DFT results

Mg3InB4 [P-6m2] was studied in a learned potential, on a structure that the potential relaxed and DFT didn't, where its MLIP-relaxed volume (no DFT relaxation) equals 12.44 Å³ per atom, its formation energy from a machine-learning potential on its own relaxed structure without DFT relaxation equals -0.144 eV per atom and its ΔE_MLIP vs. competing phases (MLIP-relaxed, not DFT-relaxed) equals 11 meV per atom. disodium ditungstate [No. 64] was studied in HSE, where its calculated Eg equals 5.4 eV. KPH₂Se₂ [No. 15] was studied in HSE, where its calculated minimum direct energy gap equals 3.51 eV and its calculated SOC-corrected band gap equals 3.49 eV. Within G₀W₀@r²SCAN (with r²SCAN's spin-orbit coupling added), K₂TlAsS₃ [No. 198] is found to have a smallest direct bandgap in single-shot GW (G₀W₀) with spin–orbit effects of 3.75 eV and a lowest direct bandgap relative to the fundamental bandgap (one-shot GW with spin-orbit interaction) of 0.10 eV. Within isotropic Eliashberg theory in PBEsol, HfPd₅ [No. 65] is found to have an isotropic Eliashberg Tc of 0.0 K. Within r²SCAN+rVV10, sodium trifluoroberyllate [No. 14] is found to have a total (electronic + ionic) dielectric constant of 6. Experiment gives BaZrF6 (Cmme) a volume of 15.02 Å³/atom (293 K, diffraction). Within r²SCAN, β-barium fluorozirconate is found to have a V/N of 15 Å³ per atom. Within r²SCAN, Li₃Au [No. 225] is found to have a calculated Eg of 0.0 eV. strontium zinc niobate [No. 164] was studied in r²SCAN, where its E_f equals -3.0 eV per atom. Experiment gives TeO2 (P41212) a highest zone-centre phonon of 784 cm⁻¹ (alpha-TeO2 tetragonal, single crystal, polarized Raman). α-tellurium(IV) oxide [No. 92] was studied in r²SCAN, where its highest Γ-point phonon frequency without LO–TO splitting equals 779 1/cm, its wavenumber of the most intense Raman band in the 120–400 cm⁻¹ region equals 148 1/cm, its Raman scattering efficiency of the strongest peak in the 120–400 cm⁻¹ range equals 995.1 10⁻⁹ per cm and steradian, its total Raman efficiency S_tot in the 120–400 cm⁻¹ window without LO lines equals 1823.3 10⁻⁹ per cm and steradian and its area of the most intense Raman band in the 120–400 cm⁻¹ range as a percentage of the full-spectrum area equals 21 %. MgTiRuSn [F-43m] was studied in HSE, where its calculated minimum direct energy gap equals 1.34 eV. Within r²SCAN, Na2Au8InAl7 [C2] is found to have an E_f of -0.4 eV per atom. NaCdSb [No. 62] was studied in HSE06+D3, where its calculated minimum direct energy gap equals 0.52 eV and its crystal density equals 5.69 g/cc. TiO(SeO4) [C2/c] was studied in r²SCAN+rVV10, where its E_f equals -1.8 eV per atom. Within r²SCAN+D4, lithium tetrachloroiodate [No. 2] (remark: without LO-TO splitting) is found to have a highest optical phonon frequency at Γ of 357 1/cm. Within r²SCAN, Mg₂Rh [No. 62] is found to have a V/N of 16 Å³ per atom. Li₂TcN₃ [No. 36] was studied in r²SCAN, where its calculated Kane energy at the minimum direct band gap equals 0.21 eV. Within r²SCAN, Cs₃AgP₄O₁₂ [No. 1] is found to have a calculated minimum direct energy gap of 3.56 eV. Within r²SCAN, YNiC [No. 109] is found to have an E_f of -0.2 eV per atom. Within r²SCAN, TiNbC [No. 65] is found to have a V/N of 14 Å³ per atom. Within r²SCAN, Ba₉HfSn₈O₂₇ [No. 148] is found to have a crystal density of 7.29 g/cc, a formation energy with respect to competing phases of -1 meV per atom and a cohesion energy of 5.43 eV per atom. Within DD-r²SCANH with spin-orbit coupling, HfSnS₃ [No. 62] is found to have a difference between the lowest direct and fundamental band gaps (E_dir − Eg) in DD-r2SCANH of 0.00 eV. Within r²SCAN, SrP₅ [No. 11] is found to have a highest Γ-point phonon frequency without LO–TO splitting of 500 1/cm, a lowest optic-mode frequency ω_opt,min of 79 1/cm and an rms vibrational wavenumber of 285 1/cm. Li₂SnGeS₄ [No. 5] was studied in r²SCAN+rVV10, where its V/N equals 21 Å³ per atom.